At the revPBE+D3(BJ) level, tetragonal GeSiO4 (100) (space group P-421m) (6.5 Å thick) shows a conduction band minimum below the vacuum level of 5.20 eV.

At the PBE+D3(BJ) level, an ultrathin sheet of hexagonal tungsten sulfide (WS2) (space group P63/mmc) (2 layers thick) shows a conduction band minimum below the vacuum level of 3.91 eV. Experiment gives WS2 (R3m) an electron affinity of 3.62 eV (film, 1 layer, inverse photoemission with UPS).

At the r2SCAN meta-GGA level, cubic Na3SbS4 (001) (space group I-43m) (10.7 Å thick) shows a conduction band minimum below the vacuum level of 3.96 eV.

According to HSE06@PBE, the (110) surface of zinc-blende GaP (space group F-43m) (9.6 Å film) has a conduction band minimum below the vacuum level of 4.17 eV. In the lab, the (110) surface of GaP (F-43m) shows an electron affinity of 3.45 eV (single crystal, (110) face, cleaved surface, approximate preliminary value, photoemission).

At the PBE+D3(BJ) level, an ultrathin sheet of rhombohedral Pt3Se4S2 (space group R3) (2 layers thick) (remark: doubtful) shows a conduction band minimum below the vacuum level of 4.37 eV.

At the HSE06 hybrid DFT level, a (110) surface slab of silver chloride (AgCl) (approximately 10 Å thick, with Cu on the outermost Ag sites) shows a conduction band minimum below the vacuum level of 4.70 eV.

According to DFT (PBE), rhombohedral Zn5SSe4 (11-20) (space group R3m) (6.0 Å thick) has a conduction band minimum below the vacuum level of 3.77 eV.

According to PBE+D3(BJ), the (100) surface of K4OI2 (space group I4/mmm) (10.7 Å film) has a conduction band minimum below the vacuum level of 1.27 eV.